Within r2SCAN, cubic Ca₃In₂Si₃O₁₂ in No. 230 is found to have an enthalpy of formation of -2.9 eV atom⁻¹.
KSbP2S6 in Pc was studied in r2SCAN, where its enthalpy of formation equals -0.6 eV atom⁻¹.
Within r2SCAN+rVV10, triclinic Hg₃OCl in No. 2 is found to have an enthalpy of formation of -0.4 eV atom⁻¹.
Within r2SCAN+rVV10, AgGaGeSe4 in I-4 is found to have an enthalpy of formation of -0.4 eV atom⁻¹.
Experiment gives RhO2 (P42/mnm) a formation enthalpy of -244.9 kJ/mol (powder, 298.15 K, solid-state EMF cell). Within r2SCAN, rutile-type RhO₂ is found to have an enthalpy of formation of -1.0 eV atom⁻¹.
When CuCl (F-43m) is measured, the formation enthalpy is -137.2 kJ/mol. rock-salt CuCl was studied in r2SCAN+rVV10, where its enthalpy of formation equals -0.5 eV atom⁻¹.
rhombohedral LiMgN in No. 166 was studied in r2SCAN, where its enthalpy of formation equals -0.7 eV atom⁻¹.
Within r2SCAN, orthorhombic Rb₂RhH₇ in No. 42 is found to have an enthalpy of formation of -0.3 eV atom⁻¹.
Within r2SCAN, cubic BaP in No. 225 is found to have an enthalpy of formation of -0.8 eV atom⁻¹.
orthorhombic ZnAsP in No. 33 was studied in r2SCAN, where its enthalpy of formation equals -0.2 eV atom⁻¹.
orthorhombic Rb₂Hg₃Se₄ in No. 21 was studied in r2SCAN+rVV10, where its enthalpy of formation equals -0.6 eV atom⁻¹.
In the lab, InCl (P213) shows a formation enthalpy of -186 kJ/mol (298 K). Within vdW-DF-cx, orthorhombic InCl in No. 63 is found to have an enthalpy of formation of -0.9 eV atom⁻¹.